According to r2SCAN meta-GGA, Pr3Sn5 [Cmcm] has a cell volume per atom of 28.4 A^3/atom.

At the r2SCAN meta-GGA level, Sc3Ni2In3 [P-62m] shows a total magnetic moment per atom of 0.00 μB per atom.

According to HSE06 hybrid DFT, RuIn3 [P4_2/mnm] has a BTE-calculated a-axis lattice thermal conductivity κ_L at T = 300 K at the HSE06 level of 4.53 W/m-K, a HSE06-BTE κ_l ∥ b at 300 K of 4.53 W/m-K, a c-axis lattice thermal conductivity at 300 K from the Boltzmann transport equation with HSE06 of 3.79 W/m-K, a Λ_50 at 300 K (phonon BTE, HSE06) of 54.6 nm, a HSE06-BTE average κ_lat at 300 K with no isotope scattering of 4.30 W/m-K and a Γ_4ph/Γ_total of heat-carrying modes (300 K, BTE, HSE06) of 4.7 %. Experimentally, it has a thermal conductivity of 2 W/(m K) (polycrystal, 290 K, steady state) and a thermal conductivity of 5.5 W/(m K) (300 K, less the electrons' part, lattice part).

According to r2SCAN meta-GGA, Li4TeO5 [P-1] has a total magnetic moment per atom of 0.00 μB per atom.

According to HSE06+D3, of the electrons alone, at long wavelengths, ordered Hg0.5Cd0.5Te [R3m] has an optical birefringence of 0.058 and a RI of 3.026.

At the r2SCAN meta-GGA level, Y3Zr2N4 [P-3m1] shows a total magnetic moment per atom of 0.00 μB per atom.

According to r2SCAN meta-GGA, PbAl2O(BO3)2 [R32] has a calculated direct gap E_g^dir of 5.16 eV.

According to r²SCAN+rVV10, Tl2SnTe5 [I4/mcm] has a shear modulus G of 14 GPa and a Young modulus of 35 GPa.

At the r2SCAN meta-GGA level, BaSi2-type barium digermanide shows a cell volume per atom of 30.6 A^3/atom. In the lab, BaGe2 (I41/amd) shows a volume of 27.93 Å³/atom (diffraction).

At the the Bethe-Salpeter equation (on r²SCAN's bands) level, BaCeN2 [P63/mmc] shows a BSE binding energy of the lowest singlet exciton of 0.071 eV and a splitting between the lowest singlet and the first non-dark singlet of 1 meV.

At the HSE06 hybrid DFT level, Mg6Se5S [C2/m] shows a calculated E_g of 2.78 eV.

According to HSE06 hybrid DFT, Nd2O2(O2) [C2/m] (remark: 4f levels left out) has a calculated direct gap E_g^dir of 5.52 eV and a calculated E_g (with SOC) of 5.30 eV.